How well do first-principles methods describe C5H8N4O4 (Cc)?

Volume: calculated: rVV10 9.136 Å³/atom; optB88-vdW 9.073 Å³/atom; r2SCAN+rVV10 8.93 Å³/atom; HSE06+D3(BJ) 9.271 Å³/atom; SevenNet-0+D3(BJ) (machine-learned potential) 9.03 Å³/atom; r2SCAN+D3(BJ) 9.016 Å³/atom | measured: 9.37 Å³/atom (100 K, diffraction); 9.56 Å³/atom (293 K, diffraction)